compound & symmetry & system & lab value & method & remark & result \\
\hline
TiMnO$_{4}$ & I$\bar{4}$m2 & - & - & PBEsol+U & - & maximum site-projected spin moment 3.059 μ_B \\
CdI2-type SiS$_{2}$ & - & substitutional Cu on the Si site, 1 out of 9 & - & MGGAC & - & maximum site-projected spin moment 0.334 μ_B \\
delafossite YCuO2 & R-3m & Rh substituting for Cu, 25% Rh & - & PBEsol+U & doubtful: differences from other cells or methods may come from unequal k-meshes, smearings or other settings & maximum site-projected spin moment 1.529 μ_B \\
VGeO$_{4}$ (110) & I4$_{1}$md & 4.4 Å thin film & - & r2SCAN & - & maximum site-projected spin moment 0.994 μ_B \\
NaFeGe2O6 & C2/c & - & ordered moment = 3.857 μB (for Fe, 1.5 K, neutron powder diffraction) & PBEsol+U & not the ground state & maximum site-projected spin moment 4.318 μ_B \\
Mn3Co4Pt & P-4m2 & Ga substituting for Co (site 3 of 3), 1 in 16 & - & r2SCAN & doubtful & maximum site-projected spin moment 3.955 μ_B \\
monoclinic Br4 Cl2 Ru1 Tl2 & C2/m & (110) facet, 11.3 Å film & - & HISS & - & maximum site-projected spin moment 1.629 μ_B \\
KSmS$_{2}$ (11$\bar{2}$0) & R$\bar{3}$m & 4.1 Å thin film & - & HSE06 & - & maximum site-projected spin moment 5.024 μ_B \\
AuCoS2 & R-3m & (10-10) surface, 4.8 Å film & - & PBEsol+SOC & - & maximum site-projected spin moment 0.843 μ_B; maximum absolute local orbital moment 0.035 μ_B \\
D03 Fe$_{3}$Ge & - & - & Fe3Ge (Pm-3m): ordered moment = 2.2 μB (for Fe, by magnetisation measurements) & HSE06 & - & maximum site-projected spin moment 2.933 μ_B \\
Mn3Ga2Al & Cmmm & (100) surface, 7.6 Å film & - & HSE06 & - & maximum site-projected spin moment 4.199 μ_B \\
Pd4Al7Co & Fd-3m & far pair & - & r2SCAN & - & maximum site-projected spin moment 1.993 μ_B \\
MnSe & I$\bar{4}$m2 & - & - & r2SCAN+rVV10 & - & maximum site-projected spin moment 4.359 μ_B \\
WMoSSe$_{3}$ & - & substitutional In on the W site in a sheet, 1 out of 6 & - & MS0 & - & maximum site-projected spin moment 0.521 μ_B \\
VNbO4 & Pmma & - & - & r2SCAN+SOC & - & maximum site-projected spin moment 1.682 μ_B; maximum absolute local orbital moment 0.034 μ_B \\
RuTlF$_{6}$ (11$\bar{2}$0) & R$\bar{3}$m & 7.7 Å thin film & - & optPBE-vdW & - & maximum site-projected spin moment 2.065 μ_B \\